Simulation summary

CaZnCl4, 2D sheet, +0.75% biaxial strain in its plane | PBE | ionization energy: 7.91 eV
CuPt-type In0.5Ga0.5P, +0.75% biaxial strain in the (0001) plane | mBJ | harmonic average of the effective mass of holes over crystal directions: 0.263 m0
LaIn3 (space group Pm-3m, cubic) | vdW-DF-cx | K0: 58 GPa
ordered Sc0.5In0.5N (space group P3m1, trigonal) | HSEsol | calculated minimum direct band gap: 2.295 eV
rock-salt RbI (space group Fm-3m) | r2SCAN | calculated minimum direct band gap: 4.442 eV; vs observed: band gap = 6.1 eV (rocksalt)
ordered In0.5Ga0.25Al0.25N (space group Cm, monoclinic) | PET-OMat-S (machine-learned potential) | volume per atom: 13.6 Å³/atom
Mg3CdZn2S6 (space group P3m1, trigonal) | PBE | calculated minimum direct band gap: 1.911 eV
TiMoN2 (space group P-6m2, hexagonal) | PET-OMAD-S (machine-learned potential) | Voigt–Reuss–Hill shear modulus: 194.0 GPa | VRH Young's modulus: 478.1 GPa | c11: 548.0 GPa | c12: 160.5 GPa | c13: 156.0 GPa | c33: 641.6 GPa
TiO (space group Pm-3m, cubic) | PBEsol | ρ_calc: 4.848 g/cm3 | average nearest-neighbor distance ⟨dNN⟩: 2.017 Å | unit-cell parameter a: 4.033 Å | shortest Ti nearest-neighbor distance: 2.017 Å; vs observed: TiO (fcc, Fm-3m): density = 4.95 g/cm³
MgPbF6 (space group P4/mmm, tetragonal) | LDA+U (remark: doubtful) | N(E) within ~0.2 eV of EF: 0.439 states/eV per atom
Zr3Nb2Cr3N8 (space group Pm, monoclinic) | MACE-MPA-0 (machine-learned potential) | lowest zone-centre optic mode frequency (negative when imaginary): 62.57 cm-1
Hf5S6Se2Te2 (space group Cm), +2% uniaxial strain along [100] | PBE+D3(BJ) | longest Hf bond length in the first coordination shell: 2.895 Å | mean transverse normal strain: -0.656 %
zinc-blende HgSe (space group F-43m), +2.4% biaxial strain in the (111) plane, other dimensions held | PBEsol+D3(BJ)-ATM | lowest zone-centre optic mode frequency (negative when imaginary): 117.6 cm-1
YAg3B (space group Pm-3m, cubic) | PBEsol | N(E) within ~0.2 eV of EF: 0.397 states/eV per atom
ordered Mg0.25Zn0.75O (space group P3m1, trigonal), -0.5% biaxial strain in the (0001) plane | PBE (remark: without LO-TO splitting) | highest optical phonon frequency at Γ: 576 cm-1
Si2Bi2O (space group I4/mmm, tetragonal) | MS2 | N(E) within ~0.2 eV of EF: 0.354 states/eV per atom
ordered Cs0.5Rb0.5Cl (space group P4/mmm, tetragonal), -1% biaxial strain in the (001) plane | r2SCAN | calculated minimum direct band gap: 5.630 eV
YScGaN3 (space group P3m1, trigonal) | GW (G₀W₀@PBE) | calculated band-gap energy: 1.53 eV
HfS3 (space group P2_1/m, monoclinic), -2% uniaxial strain along [001] | PBE+D3(BJ) | strain-induced change in total energy: 1.534 meV per atom | uniaxial stress (tension positive): -1.181 GPa
RuWO5 (space group I4mm, tetragonal), +0.75% shear strain between [100] and [001] | PBEsol | calculated band-gap energy: 0.00 eV
Cd7HgS8 (space group Cm) | HSE06@PBE | calculated band-gap energy: 1.89 eV
Te5Se7 (space group P1), +2% biaxial strain in the (001) plane, other dimensions held | r2SCAN+D3(BJ) (remark: doubtful: it relaxed to a cell whose proportions differ from the given one's by over 8%) | calculated minimum direct band gap: 0.475 eV
SbBP2 (space group P3m1, trigonal) | PET-OMat-S (machine-learned potential) | c11: 139.6 GPa | c12: 21.58 GPa | c13: -6.02 GPa | c33: 60.23 GPa | c44: -4.41 GPa
TaMn6Al3As3 (space group P-6m2, hexagonal), -3.6% biaxial strain in the (0001) plane | PBEsol | unit-cell parameter a: 4.780 Å | c lattice constant: 8.329 Å | ρ_calc: 8.225 g/cm3 | average nearest-neighbor distance ⟨dNN⟩: 2.461 Å | shortest center-to-vertex distance in the Ta coordination polyhedron: 2.723 Å | longest Ta bond length in the first coordination shell: 3.136 Å
Si, 2D sheet | PBE+D3(BJ) | lowest zone-centre optic mode frequency (negative when imaginary): -129.1 cm-1
ScRuGa2 (space group Fm-3m, cubic) | SevenNet-0 (machine-learned potential) | volume per atom: 15.8 Å³/atom
Sc3BTl (space group Pm-3m, cubic) | MACE-MPA-0 (machine-learned potential) | longitudinal wave speed cL in a polycrystal: 4.538 km/s | shear sound speed (polycrystalline): 2.727 km/s | Debye characteristic temperature from elastic data: 329.0 K
WReO6 (space group P4/mmm, tetragonal), -3% biaxial strain in the (110) plane | PBEsol | calculated band-gap energy: 0.00 eV
Sb (space group Pm-3m, cubic) | PBE | ρ_calc: 6.780 g/cm3 | average nearest-neighbor distance ⟨dNN⟩: 3.101 Å | unit-cell parameter a: 3.101 Å | avg. NN distance at the Sb site (6 neighbors): 3.101 Å; vs observed: a = 3.16 Å (diffraction); Sb (A7, R-3m): density = 6.62 g/cm³
ordered In0.5Ga0.5P0.5As0.5 (space group P-4m2, tetragonal), -0.75% biaxial strain in the (001) plane | LDA | lowest zone-centre optic mode frequency (negative when imaginary): 47.57 cm-1
Ti2CrN3 (space group Immm, orthorhombic), +1.5% shear strain between [100] and [010] | PBE | N(E) within ~0.2 eV of EF: 0.374 states/eV per atom | spin polarization around the Fermi energy: -19.29 % | maximum spin magnetic moment on a single atom: 2.190 μB | strain-induced change in total energy: 0.964 meV per atom | shear component of the stress tensor: 2.194 GPa
β-Ga2O3 (space group C2/m, monoclinic) | PBEsol | lowest zone-centre optic mode frequency (negative when imaginary): 105.6 cm-1 | direction-averaged optical dielectric constant: 4.122 | n∞ (orientational average): 2.030; vs observed: electronic permittivity = 3.53 (β), refractive index = 1.93